Experiment gives ScAl2 (Fd-3m) a band gap of 0 eV (C15 (Cu2Mg type), a metal, no gap). At the r2SCAN level, C15 ScAl₂ (Fd3̄m, No. 227) shows a computed band-gap energy of 0.00 eV.

When Ti2Rh (phase not stated) is measured, the band gap is 0 eV (a metal, no gap). At the r2SCAN level, monoclinic Ti₂Rh (C2/m, No. 12) shows a computed band-gap energy of 0.00 eV.

At the revTPSS level, L12 ZrIr3 (Pm-3m) shows a computed band-gap energy of 0.00 eV.

In experiments on AgGaS2 (I-42d), the band gap is 2.7 eV (77 K, photoluminescence excitation). According to PBE0, chalcopyrite silver thiogallate (I4̄2d, No. 122) has a computed band-gap energy of 2.74 eV.

At the HSEsol level, orthorhombic Zr₂Ti₂Ag (Cmme, No. 67) (2 + 2 superlattice) shows a computed band-gap energy of 0.00 eV.

At the WC level, hexagonal Nb₂Ir₃Ru₃ (P6̄m2, No. 187) (1 + 1 superlattice) shows a computed band-gap energy of 0.00 eV.

At the r2SCAN level, trigonal Co₄Al₄GaGe (P3̄m1, No. 164) (2 + 2 superlattice) shows a computed band-gap energy of 0.00 eV.

According to LDA, rhombohedral CsLuTe₂ (R3̄m, No. 166) has a computed band-gap energy of 1.16 eV.

At the HSE06 level, orthorhombic Y₂Si₃Ge₃ (Amm2, No. 38) (1 + 1 superlattice) shows a computed band-gap energy of 0.00 eV.

According to B3LYP, monoclinic HgCdS₂ (Cm, No. 8) has a computed band-gap energy of 1.39 eV.

At the r2SCAN level, Nb3TaTiMo2 (R-3m) (2 + 2 superlattice) shows a computed band-gap energy of 0.00 eV.

At the r2SCAN level, Hf3Ti3Al2 (P21/m) (2 + 2 superlattice) shows a computed band-gap energy of 0.00 eV.

In the lab, V3Sn (Pm-3n) shows a band gap of 0 eV (A15, a metal, no gap). According to HSEsol, A15 V₃Sn (Pm3̄n, No. 223) has a computed band-gap energy of 0.00 eV.

At the HSE06 level, Ni4AlGaSi2Ge4 (P1) (1 + 1 superlattice) shows a computed band-gap energy of 0.00 eV.

According to HSE06, YbPd2Pt (P4/mmm) has a computed band-gap energy of 0.00 eV.

According to rev-vdW-DF2, a 2D sheet of ferrous chloride has a computed band-gap energy of 0.00 eV.

At the AM05+SOC level, monoclinic MgMnMo₂O₈ (P2, No. 3) (1 + 1 superlattice) shows a computed band-gap energy of 0.62 eV.

According to r2SCAN, orthorhombic MgIrRuCoC (Pmmm, No. 47) (3 + 3 superlattice) has a computed band-gap energy of 0.00 eV.

At the PBEsol level, SrCaTi2O6 (P4/mmm) (2 + 2 superlattice) shows a computed band-gap energy of 1.85 eV.

At the PBEsol level, monoclinic In₃GaTeSeS₂ (Pm, No. 6) (2 + 2 superlattice) shows a computed band-gap energy of 0.66 eV.

At the r2SCAN level, tetragonal Nb₂Pd (I4/mcm, No. 140) shows a computed band-gap energy of 0.00 eV.

At the M08-HX level, monoclinic potassium thiogallate (C2, No. 5) shows a computed band-gap energy of 5.37 eV.

At the rSCAN level, monoclinic ZrSnS₂Se₂ (Cc, No. 9) shows a computed band-gap energy of 0.19 eV.

At the optB86b-vdW level, AgNiIn2 (P-6m2) shows a computed band-gap energy of 0.00 eV.